DFT results

## Ga4P3As [Amm2]
DFT-PBEsol results
calculated energy gap: 1.26 eV
expt.: GaP0.75As0.25 (alloy, F-43m): band gap = 2.12 eV (300 K, indirect, single-crystal epitaxial film, optical measurement)

## ScInO3 [No. 31]
DFT-r2SCAN results
calculated energy gap: 2.90 eV

## KInCl3 [R3], +0.5% biaxial strain in the (0001) plane
HSEsol results
calculated energy gap: 2.97 eV

## PdCo8 [No. 139]
HSEsol results
calculated energy gap: 0.00 eV

## copper aluminium ditelluride [No. 166]
DFT (LDA) results
calculated energy gap: 0.00 eV
expt.: CuAlTe2 (I-42d): band gap = 2.06 eV

## KO2Cl [No. 63]
DFT-HSE06 results
calculated energy gap: 4.00 eV

## Cd3HgZn2Te6 [No. 8], +1% biaxial strain in the (100) plane
DFT-HSE06 results
calculated energy gap: 1.28 eV

## γ-Nb4N3 [No. 139]
optB88-vdW results
calculated energy gap: 0.00 eV
expt.: NbN0.75 (alloy): band gap = 0 eV (metallic, no gap)

## γ-TaNO
DFT-r2SCAN results
calculated energy gap: 2.64 eV
expt.: optical gap = 2.15 eV (roughly, at an unstated temperature)

## OsTlOCl4 [No. 12], +3% biaxial strain in the (100) plane
HISS results
calculated energy gap: 0.00 eV

## MnGaO3 [No. 194], on the lattice of NiGaO3
DFT-HSE06 results
remark: doubtful: the run may have ended in a false, metastable or unconverged electronic or spin state
calculated energy gap: 0.00 eV

## lithium metatitanate [No. 44]
revM06 results
calculated energy gap: 6.17 eV